Compound & Space group & Case & Method & Result & observed \\
\hline
Cs₂CdS₂ & Ibam, no. 72 & - & r²SCAN50 & calculated smallest direct gap 5.745 eV & - \\
ordered Hf₀.₅Zr₀.₅O₂ & I4̄m2, no. 119 & at 7.5 GPa & WC & calculated smallest direct gap 4.297 eV & - \\
CdB₂O₄ & Cccm, no. 66 & -0.8% uniaxial strain along [100] & AM05 & calculated smallest direct gap 3.126 eV & - \\
HfO2 & P42/nmc & at 2.5 GPa & WC & calculated smallest direct gap 4.715 eV & HfO2 (monoclinic, P21/c) at ambient pressure: smallest direct gap = 5.61 eV (powder, 300 K, diffuse reflectance) \\
scheelite-type LuVO₄ & - & +3% shear strain between [100] and [001] & DD-RSH-CAM+SOC & calculated smallest direct gap 5.521 eV & unstrained LuVO4 (I41/amd): band gap = 3.8 eV (single crystal) \\
ordered Al₀.₅Ga₀.₅N & R3m, no. 160 & - & HSE06 & calculated smallest direct gap 3.908 eV & - \\
ordered PtS₀.₅Se₀.₅ & P4̄m2, no. 115 & - & mBJ & calculated smallest direct gap 0.603 eV & - \\
BiAlSe₃ & R3m, no. 160 & - & r²SCAN+rVV10 & calculated smallest direct gap 1.220 eV & - \\
MgSnO₃ & R3̄c, no. 167 & - & QSGW & calculated smallest direct gap 5.339 eV & - \\
ordered Cd₀.₆Hg₀.₄Se & R3m, no. 160 & +1% biaxial strain in the (10-10) plane & CAM-B3LYP+SOC & calculated smallest direct gap 2.708 eV & - \\
Ag₂GeS₃ & Cc, no. 9 & +1% biaxial strain in the (010) plane, other dimensions held & HSE06 & calculated smallest direct gap 1.527 eV; energy relative to the unstrained cell 1.422 meV/atom; mean in-plane stress, positive in tension 1.024 GPa & unstrained Ag2GeS3 (Cmc21): smallest direct gap = 2.13 eV (powder, UV-vis diffuse reflectance) \\
Ba₂CaPbSe₄ & P2/m, no. 10 & - & LDA & calculated smallest direct gap 1.981 eV & - \\
SnS & Cmc21 & - & HSE06 & calculated smallest direct gap 1.568 eV & SnS (orthorhombic, Pnma): smallest direct gap = 1.3 eV (approximate) \\
RbCdYBr₅Cl & P1, no. 1 & - & HSE06 & calculated smallest direct gap 4.659 eV & - \\
HfZrTiS₆ & Cm, no. 8 & -1.2% uniaxial strain along [010] & HSE06+D3(BJ) & calculated smallest direct gap 1.326 eV & - \\
C₂N₂ & Pbca, no. 61 & - & rVV10 & calculated smallest direct gap 4.430 eV & - \\